HSE gives Be₃Zn₃S₄Te₂ [P3m1, No. 156] ((0001)-plane biaxial strain: -1.5%) a length of lattice vector a of 3.765 angstrom, a c of 18.88 angstrom, a density ρ of 4.346 g/cm³, an avg. NN distance r_NN of 2.239 angstrom, a minimum first-shell distance around Zn of 2.327 angstrom and a first-shell Zn bond distance (max.) of 2.634 angstrom.

r²SCAN gives La₂Cu₂O₅ [Pbam, No. 55] a length of lattice vector a of 5.442 angstrom, a b-axis lattice constant of 10.49 angstrom, a c of 3.897 angstrom, a density ρ of 7.242 g/cm³ and an avg. NN distance r_NN of 2.037 angstrom. When it is measured, a = 5.546, b = 10.472, c = 3.88 Å (296 K, diffraction, on the paper's own axes).

r²SCAN+D3(BJ) gives ZrNiAs [Cmcm, No. 63] ((001)-plane biaxial strain: -1.6%) a length of lattice vector a of 3.556 angstrom, a b-axis lattice constant of 13.79 angstrom, a c of 4.024 angstrom, a density ρ of 7.566 g/cm³, an avg. NN distance r_NN of 2.363 angstrom and a minimum first-shell distance around As of 2.204 angstrom.

r²SCAN predicts that MnCoZn₂ [I4/mmm, No. 139] (under 3 GPa pressure) has a length of lattice vector a of 3.624 angstrom, a c of 7.604 angstrom, a density ρ of 8.136 g/cm³ and an avg. NN distance r_NN of 2.562 angstrom.

r²SCAN gives Ga2TeS [P4/mmm] (at 2 GPa) a length of lattice vector a of 3.907 angstrom, a c of 5.534 angstrom, a density ρ of 5.881 g/cm³, an avg. NN distance r_NN of 2.762 angstrom, a minimum first-shell distance around S of 2.762 angstrom and a first-shell S bond distance (max.) of 2.767 angstrom.

HSE gives Zn₇S₅SeTe [R3m, No. 160] (under uniaxial strain of +0.5% in the [0001] direction) a length of lattice vector a of 3.931 angstrom, a c of 68.05 angstrom, a density ρ of 4.511 g/cm³, an avg. NN distance r_NN of 2.381 angstrom, a minimum first-shell distance around S of 2.339 angstrom and a first-shell S bond distance (max.) of 2.389 angstrom.

r²SCAN gives La4SeS3O4 [Cm] a length of lattice vector a of 5.980 angstrom, a b-axis lattice constant of 13.34 angstrom, a c of 5.975 angstrom, a density ρ of 5.537 g/cm³, an avg. NN distance r_NN of 2.311 angstrom and a conventional-cell β of 90.01 °.

r²SCAN predicts that VMo₂ [I4/mmm, No. 139] has a length of lattice vector a of 3.096 angstrom, a c of 9.270 angstrom, a density ρ of 9.076 g/cm³, an avg. NN distance r_NN of 2.673 angstrom and a shortest interatomic distance involving Mo of 2.673 angstrom.

HSE predicts that MgHg₃Se₄ [C2/m, No. 12] has a length of lattice vector a of 13.90 angstrom, a b-axis lattice constant of 4.073 angstrom, a c of 7.086 angstrom, a density ρ of 7.913 g/cm³, an avg. NN distance r_NN of 2.606 angstrom and a conventional-cell β of 99.74 °.

r²SCAN+D3(BJ) gives C₁₆H₆S₆ [C2/c, No. 15] (under 1 GPa pressure) a length of lattice vector a of 33.19 angstrom, a b-axis lattice constant of 3.750 angstrom, a c of 10.84 angstrom, a density ρ of 1.960 g/cm³, an avg. NN distance r_NN of 1.330 angstrom and a minimum first-shell distance around H of 1.077 angstrom. Measurements on C16H6S6 (C2/c) find a = 33.689, b = 3.883, c = 11.105 Å (160 K, X-ray diffraction, on the paper's own axes).

r²SCAN+D3(BJ) gives SeOCl₂ [P2₁/m, No. 11] (under 0.5 GPa pressure) a length of lattice vector a of 4.152 angstrom, a b-axis lattice constant of 10.42 angstrom, a c of 4.344 angstrom, a density ρ of 2.937 g/cm³, an avg. NN distance r_NN of 1.927 angstrom and a minimum first-shell distance around Se of 1.610 angstrom.

HSE06+D3 gives Kr [P63/mmc] a length of lattice vector a of 4.284 angstrom, a c of 6.995 angstrom, a density ρ of 2.504 g/cm³, an avg. NN distance r_NN of 4.284 angstrom, a minimum first-shell distance around Kr of 4.284 angstrom and a first-shell Kr bond distance (max.) of 4.284 angstrom. Experimentally, Kr (P63/mmc) has a = 4 Å (film, 26 K). Experimentally, Kr (solid, Fm-3m) has a density of 3.09 g/cm³ (solidified gas).

r²SCAN gives YWAs₃ [P2₁/m, No. 11] ((001)-plane biaxial strain: -1.5%) a length of lattice vector a of 7.253 angstrom, a b-axis lattice constant of 4.214 angstrom, a c of 10.12 angstrom, a density ρ of 5.587 g/cm³, an avg. NN distance r_NN of 2.489 angstrom and a minimum first-shell distance around W of 2.357 angstrom.

r²SCAN gives TiTeSe4O12 [P-1] a length of lattice vector a of 4.817 angstrom, a b-axis lattice constant of 6.952 angstrom, a c of 8.622 angstrom, a density ρ of 4.183 g/cm³ and an avg. NN distance r_NN of 1.747 angstrom.

r²SCAN+rVV10 gives Ge5SiC4 [R3m] a length of lattice vector a of 2.900 angstrom, a c of 56.24 angstrom, a density ρ of 5.341 g/cm³ and an avg. NN distance r_NN of 2.013 angstrom.

HSE gives Ga₂Al₂PAs₃ [P3m1, No. 156] (under uniaxial strain of -1% in the [0001] direction) a length of lattice vector a of 3.979 angstrom, a c of 12.93 angstrom, a density ρ of 4.207 g/cm³, an avg. NN distance r_NN of 2.420 angstrom, a minimum first-shell distance around P of 2.370 angstrom and a first-shell P bond distance (max.) of 2.407 angstrom.